CuAlGeSiAs4 [I-4] was studied in HSE06 hybrid DFT, where its calculated Eg^dir equals 1.52 eV, its calculated band gap with SOC equals 1.21 eV, its mass density equals 4.70 g/cm³ and its ΔE vs. competing phases equals 1 meV per atom.
Ir3AlSi3 [No. 92] was studied in HSE06 hybrid DFT, where its calculated Eg^dir equals 0.78 eV.
MgZnO2 [No. 156] was studied in HSE06 hybrid DFT, where its calculated Eg^dir equals 3.54 eV. As measured, MgZnO2 (alloy, P63mc) has a band gap of 4.5 eV (film).
AlSi3C3N [No. 156] was studied in HSE06 hybrid DFT, where its calculated Eg^dir equals 4.88 eV, its mass density equals 3.24 g/cm³ and its ΔE vs. competing phases equals 27 meV per atom.
Within HSEsol, Mg2TaN3 [Cmc21] is found to have a calculated Eg^dir of 4.38 eV, a mass density of 5.81 g/cm³ and a ΔE vs. competing phases of 98 meV per atom.
Within HSE06 hybrid DFT, CuHgGaTe3 [Cm] is found to have a calculated Eg^dir of 0.49 eV.
Within HSE06 hybrid DFT, Na2SeO4 [No. 63] is found to have a calculated Eg^dir of 5.78 eV, a mass density of 3.19 g/cm³ and a ΔE vs. competing phases of 17 meV per atom. Experiment gives Na2SeO4 (orthorhombic, Fddd) a density of 3.213 g/cm³.
Within HSE06 hybrid DFT, BiB3O6 [No. 33] is found to have a calculated Eg^dir of 5.10 eV.
Within HSE06 hybrid DFT, MoN2 [No. 187] is found to have a calculated Eg^dir of 1.81 eV, a mass density of 7.42 g/cm³ and a ΔE vs. competing phases of 57 meV per atom.
KAl3SnP4 [No. 186] was studied in HSE06 hybrid DFT, where its calculated Eg^dir equals 2.11 eV.
Ge3P7Se3 [No. 4] was studied in HSE06 hybrid DFT, where its calculated Eg^dir equals 0.83 eV.
RbBa2GaTe4 [No. 62] was studied in HSE06 hybrid DFT, where its calculated Eg^dir equals 2.59 eV.
Within HSE06 hybrid DFT, YAuS2 [No. 166] is found to have a calculated Eg^dir of 3.57 eV and a calculated band gap with SOC of 2.65 eV.
Within HSE06 hybrid DFT, LiNbTcBi [F-43m] is found to have a calculated Eg^dir of 1.49 eV and a mass density of 10.28 g/cm³.
Mg3HgTe4 [No. 215] was studied in HSEsol, where its calculated Eg^dir equals 1.97 eV, its calculated band gap with SOC equals 1.68 eV, its mass density equals 4.89 g/cm³ and its ΔE vs. competing phases equals 8 meV per atom.
TiGe2O6 [No. 136] was studied in HSE06 hybrid DFT, where its calculated Eg^dir equals 3.31 eV, its calculated band gap with SOC equals 3.31 eV, its mass density equals 5.54 g/cm³ and its ΔE vs. competing phases equals 39 meV per atom.
Within HSE06 hybrid DFT, Li3GeAs3Te7 [No. 146] is found to have a calculated Eg^dir of 1.51 eV.
Sc2O2Se [I4/mmm] was studied in HSEsol, where its calculated Eg^dir equals 3.11 eV, its mass density equals 4.65 g/cm³ and its ΔE vs. competing phases equals 65 meV per atom.
Within HSE06 hybrid DFT, Al4GeO8 [No. 12] is found to have a calculated Eg^dir of 6.01 eV and a calculated band gap with SOC of 5.95 eV.
YBiZrO5 [No. 160] was studied in HSE06 hybrid DFT, where its calculated Eg^dir equals 4.23 eV.
Within HSE06 hybrid DFT, Cd4SbP3 [No. 4] is found to have a calculated Eg^dir of 1.02 eV.
Cu2GaAlO4 [No. 166] was studied in HSE06 hybrid DFT, where its calculated Eg^dir equals 3.89 eV and its calculated band gap with SOC equals 2.87 eV. In experiments on CuAl0.5Ga0.5O2 (alloy, R-3m), the band gap is 2.84 eV (optical absorption).
Within HSE06 hybrid DFT, (OF2)(PF5) [P-1] is found to have a calculated Eg^dir of 6.01 eV.
Within HSE06 hybrid DFT, ZnBe2O3 [No. 119] is found to have a calculated Eg^dir of 5.06 eV, a mass density of 4.39 g/cm³ and a ΔE vs. competing phases of 104 meV per atom.
hafnon (HfSiO4) was studied in HSE06 hybrid DFT, where its calculated Eg^dir equals 7.63 eV.
Within HSE06 hybrid DFT, NaMnAs [No. 129] is found to have a calculated Eg^dir of 1.85 eV.
Sm3AlGeS7 [No. 173] was studied in HSE06 hybrid DFT (remark: 4f levels left out), where its calculated Eg^dir equals 1.95 eV.
Within r²SCAN+rVV10, CdSe2 [No. 58] is found to have a calculated Eg^dir of 0.78 eV.
Within HSE06 hybrid DFT, Th3N4 [No. 220] is found to have a calculated Eg^dir of 2.79 eV, a mass density of 11.36 g/cm³ and a ΔE vs. competing phases of 111 meV per atom. Experimentally, Th3N4 (α, R-3m) has a density of 10.5 g/cm³.
Within HSE06 hybrid DFT, Pb7Mn2Si6O21 [No. 148] is found to have a calculated Eg^dir of 3.87 eV.
Within HSE06 hybrid DFT, KCd6ScTe8 [No. 164] is found to have a calculated Eg^dir of 1.87 eV.
LiAuGa2Te4 [No. 82] was studied in HSE06 hybrid DFT, where its calculated Eg^dir equals 1.50 eV.